Calculated properties

According to r2SCAN meta-GGA, ThSi2-type YSi2 (I41/amd) (-1.5% biaxial strain in the (110) plane) (remark: without LO-TO splitting) has a highest optical phonon frequency at Γ of 443 cm^-1.

At the r2SCAN meta-GGA level, PtPdAgZn (Pmmm) (remark: without LO-TO splitting) shows a highest optical phonon frequency at Γ of 212 cm^-1.

At the r2SCAN+D3(BJ) level, S (Cmme, no. 67) (remark: without LO-TO splitting) shows a highest optical phonon frequency at Γ of 749 cm^-1. In experiments on S (Fddd), the highest zone-centre phonon is 476.8 cm⁻¹ (vibrational spectroscopy below 20 K).

At the HSE06 hybrid DFT level, AgGaSeTe (Cc, no. 9) (at 1.5 GPa) (remark: without LO-TO splitting) shows a highest optical phonon frequency at Γ of 243 cm^-1.

According to DFT (PBEsol), CuGaCl4 (I-4, no. 82) (+1% biaxial strain in the (001) plane) (remark: without LO-TO splitting) has a highest optical phonon frequency at Γ of 353 cm^-1.

At the DFT (PBEsol) level, Cu2GeSiAs4 (I-42m, no. 121) (remark: without LO-TO splitting) shows a highest optical phonon frequency at Γ of 406 cm^-1.

According to HSE06+D3, Zn2Al2Se5 (P-3m1, no. 164) (remark: without LO-TO splitting) has a highest optical phonon frequency at Γ of 480 cm^-1.

According to PET-OMat-S (machine-learned potential), ZrIrGa5 (P4/mmm) (remark: without LO-TO splitting) has a highest optical phonon frequency at Γ of 239 cm^-1.

According to r2SCAN meta-GGA, Ba2InPO6 (Fm-3m) (+2.25% biaxial strain in the (001) plane) (remark: without LO-TO splitting) has a highest optical phonon frequency at Γ of 721 cm^-1.

At the HSE06 hybrid DFT level, Zr3VO (Pm-3m) (remark: without LO-TO splitting) shows a highest optical phonon frequency at Γ of 533 cm^-1.

According to r2SCAN meta-GGA, CsHSe (Ama2, no. 40) (remark: without LO-TO splitting) has a highest optical phonon frequency at Γ of 2358 cm^-1.

At the SevenNet-l3i5 (machine-learned potential) level, InGa3N3As (Cm, no. 8) (remark: without LO-TO splitting) shows a highest optical phonon frequency at Γ of 463 cm^-1.

At the PET-MAD-S 1.6 (machine-learned potential) level, TiNb2 (Cmcm, no. 63) (remark: without LO-TO splitting) shows a highest optical phonon frequency at Γ of 214 cm^-1.

At the r2SCAN+D3(BJ) level, K3RbBeAs2 (R3m, no. 160) (remark: without LO-TO splitting) shows a highest optical phonon frequency at Γ of 797 cm^-1.

At the r2SCAN meta-GGA level, SrNi (P63/mmc) (on the lattice of BaNi) (remark: without LO-TO splitting) shows a highest optical phonon frequency at Γ of 262 cm^-1.

At the r2SCAN meta-GGA level, YAgO2 (P63/mmc, no. 194) (at 16 GPa) (remark: without LO-TO splitting) shows a highest optical phonon frequency at Γ of 744 cm^-1.

According to HISS+SOC, BeCdSe2 (Pmn21) (remark: without LO-TO splitting) has a highest optical phonon frequency at Γ of 529 cm^-1.

According to LDA+U, K2TiTeO6 (Fm-3m, no. 225) (remark: without LO-TO splitting) has a highest optical phonon frequency at Γ of 842 cm^-1.

At the DFT (PBEsol) level, CdZn7Se2Te6 (Pmm2) (+1.6% biaxial strain in the (010) plane) (remark: without LO-TO splitting) shows a highest optical phonon frequency at Γ of 201 cm^-1.

According to r2SCAN meta-GGA, KF2 (R-3m, no. 166) (remark: without LO-TO splitting) has a highest optical phonon frequency at Γ of 548 cm^-1.

According to DFT (PBEsol), CrB-type YCo (remark: without LO-TO splitting) has a highest optical phonon frequency at Γ of 261 cm^-1.

According to MACE-MPA-0 (machine-learned potential), Nb2S5 (C2/m) (remark: doubtful: it relaxed to a cell whose proportions differ from the given one's by over 8%; without LO-TO splitting) has a highest optical phonon frequency at Γ of 422 cm^-1.

According to DFT (PBEsol), Pd2Cu3In (P-62m) (remark: without LO-TO splitting) has a highest optical phonon frequency at Γ of 233 cm^-1.

At the BEEF-vdW level, La2AgCu (Fm-3m, no. 225) (remark: without LO-TO splitting) shows a highest optical phonon frequency at Γ of 99 cm^-1.